Task: estimate the PET-OMat-S (machine-learned potential) result for CaFeSi2O6 [C2/c] (-1.5% uniaxial strain along [001]).
Answer: volume 11.7 Å³ per atom
As measured, unstrained CaFeSi2O6 (C2/c) has a volume of 11.27 Å³/atom (297 K, diffraction).

Task: estimate the DFT-PBEsol result for HfSnGe4Si2O16 [C2/m] (under +4.5% shear between [001] and [010]).
Answer: computed band gap 2.12 eV

Task: estimate the DFT-PBEsol result for Mg3SSe2 [P-3m1].
Answer: formation energy -1.33 eV per atom

Task: estimate the DFT (LDA) result for rutile-type SiO2.
Answer: computed smallest direct gap 5.673 eV
In the lab, it shows an optical gap of 8.75 eV (single crystal, 290 K, optical absorption threshold).

Q: What does DFT-r2SCAN give for a 2D sheet of AsSbSeTe2 (remark: doubtful: it includes the strain energy of another functional's geometry)?
A: The formation energy is -0.08 eV per atom.

Task: estimate the DFT-PBEsol result for ordered AlP0.75As0.25 [I-42m] (under biaxial strain of +0.5% in the (001) plane) (remark: without LO-TO splitting).
Answer: highest zone-center phonon frequency 426 cm⁻¹

Task: estimate the DFT-PBE result for O2-type LiCoO2.
Answer: computed band gap 1.13 eV

Q: What does DFT-PBE give for the Au-Cu-Sn-Bi compound AuCuSnBi [P3m1] ((11-20) in-plane biaxial strain of +2%, no out-of-plane cell relaxation)?
A: The lowest optical phonon at the zone centre (negative if imaginary) is 59.55 cm⁻¹.

Task: estimate the PET-OMat-S+D3(BJ) (machine-learned potential) result for ordered Zn0.5Hg0.5I2 [P-4m2] (remark: without LO-TO splitting).
Answer: highest zone-center phonon frequency 196 cm⁻¹

Q: What does B3PW91 give for ordered Si0.5Ge0.5 [Imm2] (under biaxial strain of +2% in the (001) plane) (remark: doubtful: the step to a band edge, which was taken from another method's bands, may not hold here)?
A: The computed smallest direct gap is 1.078 eV.

Q: What does DFT-PBEsol give for Ga4Al4N7P [Cm] (under biaxial strain of +1.2% in the (010) plane)?
A: The longest distance from Ga to its first shell of neighbours is 2.198 Å and the strain normal to the (010) plane is -0.723 %.

Q: What does DFT (LDA) give for scandium bismuth iron oxide (ScBiFe2O6) [R3]?
A: The volume is 10.6 Å³ per atom.

Task: estimate the DFT-PBEsol result for TiSi2GeO8 [P-1] (at 4 gigapascals).
Answer: volume 8.7 Å³ per atom

Q: What does DFT-PBEsol give for sodium manganese nitride (Na2MnN2) [P-3m1]?
A: The density of states within about 0.2 eV of the Fermi level is 0.370 states/eV per atom, the spin polarisation near the Fermi level is 45.12 % and the largest spin moment on one atom is 2.326 μB.

Q: What does DFT-PBEsol give for Sn2Sb2Te5 [P1]?
A: The lattice constant a is 6.167 Å, the lattice constant b is 7.520 Å, the lattice constant c is 7.531 Å, the density is 6.387 g/cm³ and the mean distance to the nearest neighbour is 2.981 Å.

Task: estimate the rev-vdW-DF2 result for Cr2OSBr2 [Pmm2].
Answer: net magnetic moment 1.00 μB per atom

Q: What does DFT-r2SCAN give for HfTaC2 [Cm] (-2% biaxial strain in the (001) plane)?
A: The longest distance from Hf to its first shell of neighbours is 2.306 Å and the strain normal to the (001) plane is 1.004 %.

Task: estimate the PET-OMat-S (machine-learned potential) result for MnFePd3Ni3 [P-4m2].
Answer: bulk modulus 161 GPa

Q: What does MACE-MPA-0 (machine-learned potential) give for Ti3GeO8 [Cmmm] (+1.2% biaxial strain in the (010) plane)?
A: The volume is 10.6 Å³ per atom.

Task: estimate the DFT-PBE result for ordered Sc0.5In0.5N [R-3m] (under biaxial strain of +2% in the (10-10) plane).
Answer: computed band gap 1.57 eV

Q: What does PBE+D3(BJ) give for Se [P3121] (uniaxial strain ε = +1.5% along [0001])?
A: The volume is 24.4 Å³ per atom.
Experimentally, unstrained Se (P3121) has a volume of 27.26 Å³/atom (diffraction).

Task: estimate the SevenNet-l3i5 (machine-learned potential) result for lanthanum boride (LaB6) [Pm-3m].
Answer: volume 10.3 Å³ per atom
As measured, it has a volume of 10.26 Å³/atom (diffraction).

Q: What does DFT-r2SCAN give for MnP-type WP [Pnma]?
A: The density of states within about 0.2 eV of the Fermi level is 0.357 states/eV per atom.

Task: estimate the MACE-MPA-0 (machine-learned potential) result for CoNi3Ge2Si2 [Pm].
Answer: formation energy -0.40 eV per atom